First-principles data

Crystal	Symmetry	Method	Result	experimental value
TaPt2	Cmcm	r2SCAN meta-GGA	mass density 19.62 g cm⁻³; nearest-neighbor distance averaged over all atoms 2.718 Å; cell length a 8.437 Å; b lattice parameter 4.809 Å; unit-cell parameter c 4.766 Å; shortest distance between platinum and a neighbouring atom 2.718 Å	a = 8.403, b = 4.785, c = 4.744 Å (diffraction, on the paper's own axes)
BaMgSe2	P4/mmm	r2SCAN meta-GGA	mass density 4.410 g cm⁻³; nearest-neighbor distance averaged over all atoms 3.103 Å; average distance d_avg from Mg to the 6 nearest atoms 3.110 Å; average distance d_avg from Ba to the 6 nearest atoms 3.110 Å	-
NH4I	Imm2	r2SCAN meta-GGA	mass density 2.486 g cm⁻³; nearest-neighbor distance averaged over all atoms 1.283 Å; cell length a 5.280 Å; b lattice parameter 7.261 Å; average nearest-neighbor distance at the 4-coordinate I site 2.694 Å	NH4I (rock-salt (B1), Fm-3m): density = 2.515 g/cm³
SnIn₂GeAs₂	P1, No. 1	DFT (PBEsol)	mass density 6.404 g cm⁻³; nearest-neighbor distance averaged over all atoms 2.606 Å; cell length a 4.559 Å; b lattice parameter 4.624 Å; unit-cell parameter c 7.506 Å; average nearest-neighbor distance at the 4-coordinate In site 2.838 Å	-
Mg₃Cd₃S₄Te₂	P3m1, No. 156	r2SCAN meta-GGA	mass density 4.022 g cm⁻³; nearest-neighbor distance averaged over all atoms 2.526 Å; cell length a 4.259 Å; unit-cell parameter c 20.86 Å; average nearest-neighbor distance at the 4-coordinate Mg site 2.604 Å	-
Cu₂LiPSe₄	I-42m, No. 121	r2SCAN meta-GGA	mass density 4.702 g cm⁻³; nearest-neighbor distance averaged over all atoms 2.331 Å; cell length a 5.736 Å; unit-cell parameter c 10.33 Å; average nearest-neighbor distance at the 4-coordinate Li site 2.587 Å	-
discandium carbide	P6₃/mmc, No. 194	DFT (PBEsol)	mass density 3.201 g cm⁻³; nearest-neighbor distance averaged over all atoms 2.252 Å; cell length a 3.276 Å; unit-cell parameter c 11.38 Å; shortest distance between scandium and a neighbouring atom 2.252 Å	-
Ti4Si3GeS4	I-42m	DFT (PBEsol)	mass density 4.507 g cm⁻³; nearest-neighbor distance averaged over all atoms 2.496 Å; cell length a 4.822 Å; unit-cell parameter c 15.10 Å; average nearest-neighbor distance at the 4-coordinate S site 2.546 Å	-
Rb₃Cs₂H₅	C2/m, No. 12	r2SCAN meta-GGA	mass density 2.956 g cm⁻³; nearest-neighbor distance averaged over all atoms 2.912 Å; cell length a 15.32 Å; b lattice parameter 4.307 Å; unit-cell parameter c 11.04 Å; interaxial angle β in the conventional cell 125.7 °	-
Na2SiSeO6	R3	r2SCAN meta-GGA	mass density 3.935 g cm⁻³; nearest-neighbor distance averaged over all atoms 1.880 Å; cell length a 4.796 Å; unit-cell parameter c 15.82 Å; average nearest-neighbor distance at the 6-coordinate Se site 1.809 Å	-
AlAg₆In	P4/mmm, No. 123	r2SCAN meta-GGA	mass density 9.355 g cm⁻³; nearest-neighbor distance averaged over all atoms 2.867 Å; cell length a 5.928 Å; unit-cell parameter c 3.985 Å; average nearest-neighbor distance at the 12-coordinate In site 2.950 Å	-
GeSc₂Te₄	R3m, No. 160	r2SCAN+rVV10	mass density 5.397 g cm⁻³; nearest-neighbor distance averaged over all atoms 2.842 Å; cell length a 4.081 Å; unit-cell parameter c 43.06 Å; average nearest-neighbor distance at the 6-coordinate Sc site 2.927 Å	-